Calculated properties

When Re substituting for Zn in InGaZnO4 [R3m] (1 in 4) is calculated with r2SCAN+rVV10 (remark: doubtful), the total spin magnetic moment of the cell is 0.064 μ_B and the largest local magnetic moment (spin contribution) is 0.027 μ_B.

We ran PBEsol+DMFT on VTi2C2 [C2/m] and found that its computed VBM–CBM gap is 0.00 eV.

We ran HISS on karrooite (MgTi2O5) [Cmcm] and found that its computed maximum gap around the Fermi energy is 5.402 eV and its computed ε(lowest unoccupied) − ε(highest occupied) is 5.402 eV. Experiment gives MgTi2O5 (Cmcm) a band gap of 3.4 eV (pseudobrookite).

We ran HSE06 on ordered Ga0.8Al0.2P0.6As0.4 [Cm] and found that its computed maximum gap around the Fermi energy is 2.116 eV and its computed ε(lowest unoccupied) − ε(highest occupied) is 2.116 eV.

We ran r2SCAN+D3(BJ) on IrLi2Br6 [P-31m] and found that its formation enthalpy is -1.13 eV/atom.

We ran PBEsol on MgBaGe(1 1 0) surface [P213] (5.1 Å thick film) and found that its computed VBM–CBM gap is 0.42 eV.

We ran PBEsol on the point defect Pb_{Sc} in ScK3Cl6 [R-3] (1-in-4 replacement) and found that its total spin magnetic moment of the cell is 1 μ_B and its largest local magnetic moment (spin contribution) is 0.207 μ_B.

When AuAsS4 [P-1] is calculated with rVV10, the Hill-averaged shear modulus GH is 7.97 GPa, the polycrystalline Young's modulus (Hill) is 20.85 GPa and the polycrystalline Poisson's ratio ν (Hill average) is 0.308.

We ran r2SCAN on GaNiV(11-20) surface [P-6m2] (10.1 Å thick film) and found that its γ_surf is 2.16 J/m2.

When Pt6Ag5 [C2/m] is calculated with r2SCAN, the length of lattice vector a is 14.91 Å, the lattice constant b is 2.797 Å, the lattice parameter c is 8.480 Å, the ρ_calc is 16.09 g/cm3, the nearest-neighbor distance averaged over all atoms is 2.747 Å and the lattice angle β of the conventional cell is 94.00 °.

We ran r2SCAN on an ultrathin sheet of ordered SnS1.5Te0.5 (remark: doubtful) and found that its CBM depth below vacuum is 5.67 eV.

When WZrSi(0 0 1) surface [Pnma] (8.2 Å thick film) is calculated with PBEsol, the γ_surf is 2.73 J/m2.

We ran HSE06 on the point defect Ta_{Ti} (next to 6 Ge) in Ti3SiGe2 [P63/mmc] (1-in-18 replacement) and found that its substitutional energy is 0.90 eV.

When β-Li3TaO4 [C2/c] is calculated with r2SCAN-L, the computed maximum gap around the Fermi energy is 4.865 eV and the computed ε(lowest unoccupied) − ε(highest occupied) is 4.865 eV. As measured, Li3TaO4 (C2/c) has a smallest direct gap of 4.85 eV (diffuse reflectance).

When GaBa(1 0 0) surface [I4/mmm] (11.0 Å thick film) is calculated with HSE06 (remark: doubtful: it includes the strain energy of another functional's geometry), the γ_surf is 0.64 J/m2.

When Ta substituting for V (site 2 of 2) in V4MnIr5 [P4/mmm] (12.5% Ta) is calculated with GAM (remark: doubtful), the total spin magnetic moment of the cell is 8.914 μ_B and the largest local magnetic moment (spin contribution) is 3.869 μ_B.

When Sn4AgPd2(10-11) surface [R-3m] (11.2 Å thick film) is calculated with r2SCAN, the nearest-neighbor distance averaged over all atoms is 2.715 Å, the distance between the top and bottom atomic planes of the slab is 9.612 Å and the shortest nearest-neighbor distance is 2.672 Å.

We ran r2SCAN on a neutral As vacancy (next to 4 Ga) in InGa3N2As2 [Pm] (32-atom cell) and found that its DOS within ~0.4 eV of EF is 0.088 states/eV per atom.

We ran r2SCAN on a (11-20) film of BaPdAs (about 9 Å thick) and found that its DOS within ~0.2 eV of EF is 0.696 states/eV per atom.

We ran PBEsol on ordered ScCo2Mg0.5Zn0.5 [Amm2] and found that its ρ_calc is 6.527 g/cm3, its nearest-neighbor distance averaged over all atoms is 2.522 Å, its length of lattice vector a is 4.250 Å, its lattice constant b is 5.909 Å, its lattice parameter c is 8.416 Å and its avg. distance from Zn to its 12 NNs is 2.688 Å.

We ran r2SCAN on Cr3KCs2Te6 [C2/m] and found that its longitudinal acoustic velocity (polycrystalline average) is 3.421 km/s, its polycrystalline transverse sound velocity is 1.977 km/s and its Debye temperature derived from elastic moduli is 205.7 K.

We ran r2SCAN on SnTaSe2 [P63/mmc] (remark: doubtful) and found that its DOS within ~0.4 eV of EF is 0.386 states/eV per atom.

We ran r2SCAN+SOC on GaAuSc(11-20) surface [P63/mmc] (4.4 Å thick film) and found that its DOS within ~0.2 eV of EF is 0.774 states/eV per atom.

We ran MS1 on the point defect Ag_{Mg} in Cu4ScMg [F-43m] (12.5% Ag doping) and found that its DOS within ~0.4 eV of EF is 0.493 states/eV per atom.